When In2O3 (R-3c) is measured, the formation enthalpy is -925.92 kJ/mol (α, 298 K). LDA gives corundum-type In2O3 (remark: doubtful: it includes the strain energy of another functional's geometry) a formation energy of -1.80 eV/atom. PET-OMAD-S (machine-learned potential) predicts that tetragonal SnCdSe2 (P4/mmm, No. 123) (+2.4% uniaxial deformation along [001], cell otherwise fixed) has an E_strain of 4.621 meV atom⁻¹ and a uniaxial stress (tension positive) of 2.416 GPa. GLLB-SC predicts that a 2D sheet of GeSb2SeTe3 (uniaxial strain ε_xx = +1%, x ∥ shortest lattice vector) has a calculated band gap E_g of 0.47 eV. PBEsol gives Ga3AlO6 (R32) an atomic volume of 9.4 Å^3/atom. PBE+U gives TiGeO4 (Cmmm) (+2% biaxial strain in the (100) plane, other dimensions held) a calculated band gap E_g of 1.07 eV. rSCAN predicts that trigonal K2CoNiO4 (P-3m1, No. 164) has a total magnetic moment per atom of 0.63 μB/atom. PBE predicts that a 2D sheet of GaSe (at the lattice parameters of GaTe) has a calculated band gap E_g of 0.98 eV. PBEsol predicts that layered perovskite Li2La2Ti3O10 (-1% (110) biaxial strain) has an E_strain of 1.981 meV atom⁻¹ and an average in-plane stress (tensile positive) of -2.471 GPa. AM05 predicts that monoclinic TiPdTe2S2 (P2/m, No. 10) has a density of states within about 0.2 eV of the Fermi energy of 0.495 states/eV per atom. PBE+D3 gives trigonal Al2AsSb (P3m1, No. 156) a formation energy of -0.29 eV/atom. SevenNet-l3i5 (machine-learned potential) predicts that rhombohedral AuAg2NiIn (R3m, No. 160) has an incompressibility of 105 GPa. Experimentally, Gd2O2S (P-3m1) has a volume of 17.12 Å³/atom (diffraction). PBEsol predicts that hexagonal Gd2O2S has an atomic volume of 16.7 Å^3/atom. SevenNet-l3i5 (machine-learned potential) predicts that rhombohedral MgZnO2 (R-3m, No. 166) has an atomic volume of 9.9 Å^3/atom. PET-OMat-S (machine-learned potential) gives tetragonal Fe9Co5Ni2 (P4/mmm, No. 123) (-3.6% [100] uniaxial strain) an atomic volume of 11.4 Å^3/atom. PBE gives cubic K3MoI6 (Fm-3m, No. 225) (remark: doubtful) an effective mass of electrons of 1.36 mₑ. HSE06 gives Co2ZrWO8 (Amm2) (remark: not the ground state) a maximum local spin moment of 2.920 Bohr magnetons.